Within DFT (r2SCAN), BiLi3O3 in R-3 is found to have an average volume per atom of 13 A^3/atom. Measurements on BiLi3O3 (P-1) find a volume of 12.51 Å³/atom (diffraction).
MgPdPt in Cmmm was studied in DFT (r2SCAN), where its average volume per atom equals 15 A^3/atom.
O5Ra2W in Pnma was studied in DFT (r2SCAN), where its average volume per atom equals 16 A^3/atom.
Within r²SCAN+rVV10, H6Ra2Ru in Fm-3m is found to have an average volume per atom of 15 A^3/atom.
Within DFT (r2SCAN), IrNpP in I41md is found to have an average volume per atom of 19 A^3/atom.
bismuth selenobromide in Pnma was studied in r²SCAN+rVV10, where its average volume per atom equals 30 A^3/atom.
BKN2Na2 in I4/mmm was studied in r²SCAN+rVV10, where its average volume per atom equals 15 A^3/atom.
Within DFT (r2SCAN), CuGa3S5 in C2 is found to have an average volume per atom of 20 A^3/atom.